HSEsol predicts that the (0001) surface plane of rhodium sesquisulfide (Rh2S3) [R-3c, #167] (slab thickness = 10.6 Å) has a calculated smallest direct gap of 1.206 eV. When bulk Rh2S3 (orthorhombic, Pbcn) is measured, the band gap is 0.8 eV (thermal gap).
HSE06@PBE predicts that a sheet of Sn3S4Se2 [Cm] (1 layer) has a calculated smallest direct gap of 1.727 eV.
HSE06@PBE predicts that the (100) surface of rutile SnO2 [P42/mnm] (7.2 Å film) has a calculated smallest direct gap of 3.153 eV. As measured, bulk SnO2 (P42/mnm) has a band gap of 3.6 eV (300 K, optical).
HSE06@PBE gives NaCl-type silver(I) chloride(110) (slab thickness = 21.2 Å) a calculated smallest direct gap of 2.470 eV. When bulk AgCl (Fm-3m) is measured, the smallest direct gap is 5.1 eV (roughly, at an unstated temperature, from the absorption edge).
DFT (PBE) gives the (001) surface of Mg2ZnO3 [I4/mmm] (19.0 Å film) a calculated smallest direct gap of 3.203 eV.
LAK predicts that Hg1 Se1 Te1 Zn1 [P3m1, #156] has a calculated smallest direct gap of 0.317 eV.
DFT (LDA) gives the (010) surface of Ga3P2As [Cm] (17.5 Å film) a calculated smallest direct gap of 1.213 eV.
HSE06@PBE predicts that a 2D form of aluminum monoselenide (AlSe) [C2/m, #12] (3-layer-thick film) has a calculated smallest direct gap of 2.978 eV.
DFT (r2SCAN) gives the (11-20) surface plane of silver cobalt oxide (AgCoO2) [R-3m, #166] (slab thickness = 4.3 Å) (remark: doubtful: the gap is so narrow that the bands may be crossed or inverted) a calculated smallest direct gap of 0.103 eV.
rSCAN gives aluminium oxide (Al2O3) [R-3, #148] a calculated smallest direct gap of 6.643 eV. Experimentally, Al2O3 (sapphire, R-3c) has a band gap of 8.86 eV (perpendicular orientation).
DFT (PBE) gives chalcopyrite MgSnAs2 [I-42d] a calculated smallest direct gap of 0.387 eV.
hybrid DFT (HSE06) gives the (100) surface of ZrO2 [P42/nmc] (9.1 Å film) a calculated smallest direct gap of 4.508 eV. Experiment gives ZrO2 (tetragonal, P42/nmc) a smallest direct gap of 5.87 eV (film, nanostructure, 5 nm layers in Al2O3 nanolaminate, Al2O3 absorption subtracted, optical transmission and reflection).
DFT (LDA) gives Hf1 S1 Se1 [P3m1, #156] a calculated smallest direct gap of 1.403 eV.
hybrid DFT (HSE06) gives Be1 Si1 Zr1(11-20) [P6_3/mmc, #194] (slab thickness = 7.4 Å) (remark: doubtful: the k-points may have missed a band edge, or a crossing of bands) a calculated smallest direct gap of 0.269 eV.
PBE+D3 predicts that the (11-20) surface plane of magnesium germanium nitride (MgGeN2) [P3m1, #156] (slab thickness = 6.5 Å) has a calculated smallest direct gap of 0.992 eV. Experimentally, MgGeN2 (Pna21) has a band gap of 4.28 eV (film, optical transmittance).
HSEsol gives CuPt-ordered Ga2PAs(11-20) (slab thickness = 3.9 Å) a calculated smallest direct gap of 2.619 eV. In experiments on GaP0.5As0.5 (alloy, F-43m), the smallest direct gap is 2.04 eV (polycrystal, 1e+17 carriers per cm³, 300 K, electroreflectance).
DFT (r2SCAN) predicts that alpha-quartz silicon dioxide has a calculated smallest direct gap of 6.769 eV. Measurements on SiO2 (P42/mnm) find an optical gap of 8.75 eV (single crystal, 290 K, optical absorption threshold).
hybrid DFT (HSE06) predicts that wurtzite mercuric sulfide(10-10) [P6_3mc, #186] (slab thickness = 14.7 Å) has a calculated smallest direct gap of 1.031 eV. When bulk HgS (P3121) is measured, the band gap is 2.0 eV (red form).
DFT (LDA) gives rock-salt magnesia a calculated smallest direct gap of 4.394 eV. Experimentally, it has a band gap of 8.0 eV (NaCl type).
PBE+rVV10L predicts that Ge1 Si1(001) [Pmma, #51] (d_slab = 22.0 Å, hydrogen termination) has a calculated smallest direct gap of 0.609 eV.
SCAN gives Al1 As3 B1 Ga1 [P3m1, #156] a calculated smallest direct gap of 0.544 eV.
HSE06+D3(BJ) gives Al2 As1 Ga1 P2(11-20) [P3m1, #156] (slab thickness = 3.9 Å) a calculated smallest direct gap of 2.902 eV.
HSE06@PBE gives beta-NaFeO2-type zinc germanium nitride a calculated smallest direct gap of 3.263 eV. As measured, it has a band gap of 3.3 eV (approximate value).
HSE06@PBE gives a 2D form of Ga1 In1 Se2 [P-3m1, #164] (2-layer-thick film) a calculated smallest direct gap of 1.823 eV.
HSE06@PBE predicts that O6 Sn1 Sr2 Zr1(100) [I4/m, #87] (slab thickness = 5.8 Å) has a calculated smallest direct gap of 4.659 eV.
hybrid DFT (HSE06) gives chalcopyrite zinc tin arsenide [I-42d, #122] a calculated smallest direct gap of 0.714 eV. Measurements on it find a band gap of 0.7 eV (polycrystal, thermal gap from Arrhenius slope of high-temperature conductivity).
PBE0@PBE gives YNbO4 [P2/c] a calculated smallest direct gap of 6.461 eV. Experiment gives YNbO4 (C2/c) an optical gap of 4.4 eV (at an unstated temperature, from Tauc plots of transmittance, on a single crystal).
HSE06@PBE gives a 2D form of rhombohedral tungsten disulphide (2-layer-thick film) a calculated smallest direct gap of 2.358 eV. In the lab, bulk WS2 (3R, R3m) shows a smallest direct gap of 2.06 eV (77 K, A exciton transition energy, exciton binding not added).
hybrid DFT (HSE06) gives a sheet of As2Se3 [C2/m] (2 layers) (remark: doubtful: the step to a band edge, which was taken from another method's bands, may not hold here) a calculated smallest direct gap of 1.288 eV. In experiments on bulk As2Se3 (phase not stated), the smallest direct gap is 2.2 eV (single crystal, optical absorption and photoconduction).
DFT (PBEsol) gives O4 Ti1 W1(001) [P2_1/c, #14] (slab thickness = 9.8 Å) (remark: doubtful: the gap is so narrow that the bands may be crossed or inverted) a calculated smallest direct gap of 0.462 eV.
DFT (LDA) gives Ge1 S1 Sn1 Te1(11-20) [R3m, #160] (slab thickness = 6.3 Å) a calculated smallest direct gap of 0.940 eV.
HSE06@PBE predicts that B3 P2 Sb1(11-20) [P3m1, #156] (slab thickness = 8.5 Å) has a calculated smallest direct gap of 1.091 eV.